{"compound": "La6BO6N3", "space_group": "Cmcm", "method": "r²SCAN", "magnetization M [Bohr magnetons per atom]": 0.0}
{"compound": "barium palladium germanide Ba2PdGe3", "space_group": "Fmmm", "system": "(110) surface plane", "method": "GGA-PBEsol", "surface energy σ [J/m²]": 0.7}
{"compound": "GdFeO3-type BaZrS3", "experiment": "Young's modulus 84.2 GPa (single crystal, nanoindentation)", "method": "r²SCAN", "modulus of rigidity (G) [GPa]": 36, "modulus of elasticity [GPa]": 94}
{"compound": "Sr4Pd5Zn3", "space_group": "P-6m2", "system": "interstitial C", "method": "r²SCAN", "remark": "with one Pd atom pushed out of its site, with the framework broken", "interstitial carbon binding energy [eV]": -1.97}
{"compound": "Zn2TaN3", "space_group": "Cmc21", "system": "face: (0 1 0)", "method": "r²SCAN", "⟨γ⟩_Wulff [J/m²]": 1.542, "flatness of the crystal's equilibrium form": 1.26, "area fraction of {010} facets in the Wulff shape [%]": 4}
{"compound": "lithium nickel iron oxide Li4Ni2Fe5O12", "space_group": "P2_1", "method": "r²SCAN+U", "computed E_g [eV]": 1.2}
{"compound": "neodymium nickel phosphide Nd2Ni12P7", "space_group": "P-6", "method": "GGA-PBEsol", "formation energy from the elements [eV per atom]": -0.8}
{"compound": "ZnGa2SnP4", "space_group": "I-42m", "method": "r²SCAN", "remark": "without LO-TO splitting", "highest optical phonon frequency at Γ [1/cm]": 374}
{"compound": "gallium zirconium oxide Ga4ZrO8", "space_group": "C2/m", "system": "(20-1) surface plane", "method": "r²SCAN", "valence band maximum below the vacuum level [eV]": 8.0}
{"compound": "hafnium titanium nitride HfTi5N5", "space_group": "C2/m", "method": "LDA", "bulk elastic modulus [GPa]": 267}
{"compound": "WIr2", "space_group": "Cmcm", "system": "(311) surface", "method": "r²SCAN", "surface energy σ [J/m²]": 3.2}
{"compound": "barite-type BaMnO4", "method": "r²SCANh", "computed E_g [eV]": 1.2}
{"compound": "Y5Ir3", "space_group": "P4/ncc", "system": "(211) surface", "method": "r²SCAN", "surface energy σ [J/m²]": 1.2}
{"compound": "thallium erbium telluride TlEr3Te2", "space_group": "Immm", "method": "HSE06", "remark": "4f levels left out", "computed E_g [eV]": 0.0}
{"compound": "lithium protactinium sulfide Li3PaS4", "space_group": "P2/c", "system": "Th atom occupying a Pa lattice site (ThPa)", "method": "r²SCAN, against HSE06's band edges", "peak emission energy E_em of the defect [eV]": 1.52, "classical carrier capture barrier ΔE_b [eV]": 0.78}
{"compound": "ludwigite-type Ni5HfO4(BO3)2", "method": "r²SCAN+U", "bulk elastic modulus [GPa]": 168}
{"compound": "epsilon-Cu3Sb (001)", "method": "GGA-PBEsol", "surface energy σ [J/m²]": 0.5}
{"compound": "strontium lanthanum oxide Sr3La4O9", "space_group": "R3", "method": "HSE06", "formation energy from the elements [eV per atom]": -3.1}
{"compound": "AgPtPS2", "space_group": "P21/c", "method": "a calculation of effective masses (r²SCAN on HSE06's structure, without spin-orbit coupling)", "energy separation between the highest and second-highest valence bands at the VBM k-point [eV]": 0.00}
{"compound": "Mn2Ir", "space_group": "Cmcm", "method": "r²SCAN", "lowest antisite pair formation energy [eV]": 0.63}
{"compound": "Pt2Si", "space_group": "I4/mmm", "system": "(001) surface", "experiment": "Pt2Si (I4/mmm): work function 5.6 eV (approximate mid-value of reported values)", "method": "GGA-PBEsol", "E_vac − E_F [eV]": 5.0}
{"compound": "scandium indium telluride ScIn2Te4", "space_group": "R-3m", "method": "rev-vdW-DF2", "magnetization M [Bohr magnetons per atom]": 0.0}
{"compound": "Sr2Rh3Zn", "space_group": "R-3m", "system": "(01-12) surface", "method": "r²SCAN", "E_vac − E_F [eV]": 3.0}
{"compound": "yttrium beryllium carbide Y2BeC2", "space_group": "I4/mmm", "system": "(105) surface plane", "method": "r²SCAN+rVV10", "E_vac − E_F [eV]": 3.3}